How well do first-principles methods describe Ba2HoNbO6 (Fm-3m)?

Lattice constant a. Experiment gives 8.439 Å (polycrystal, powder X-ray diffraction). Calculations give 8.396 Å with GGA-PBEsol.